{"formula": "PrNi₅Sn", "sg": "P6₃/mmc, hexagonal", "xc": "GGA-PBE", "atomic volume [Å^3/atom]": 14.8}
{"formula": "Ba2TiSnO6", "sg": "P4/mmm", "case": "at 4 GPa", "xc": "PET-MAD-S 1.6+D3(BJ) (machine-learned potential)", "atomic volume [Å^3/atom]": 13.0}
{"formula": "BiTeCl", "sg": "P6₃mc, hexagonal", "case": "+0.8% biaxial strain in the (0001) plane", "xc": "LDA (VWN)", "theoretical direct band gap [eV]": 1.026, "observed": "BiTeCl (P63mc): band gap = 0.77 eV (an absorption edge that doping may raise slightly, at 5 K, by infrared transmission, on thin flakes)"}
{"formula": "CoPd₂NiGe₄", "sg": "Pm, monoclinic", "case": "-1.5% uniaxial strain along [001]", "xc": "AM05", "density of states within about 0.2 eV of the Fermi energy [states/eV per atom]": 0.314}
{"formula": "Mo₂NbW₂C₅", "sg": "R3̄m, rhombohedral", "case": "at 10 GPa", "xc": "GGA-PBEsol", "atomic volume [Å^3/atom]": 10.1}
{"formula": "ZnFeO₂", "sg": "P4/mmm, tetragonal", "xc": "r²SCAN", "atomic volume [Å^3/atom]": 9.8}
{"formula": "VN", "sg": "P-6m2", "case": "on the lattice of TaN", "xc": "PW91", "remark": "doubtful", "density of states within about 0.2 eV of the Fermi energy [states/eV per atom]": 0.194}
{"formula": "HfTiWN₃", "sg": "P3m1, trigonal", "xc": "GGA-PBEsol", "density of states within about 0.2 eV of the Fermi energy [states/eV per atom]": 0.481}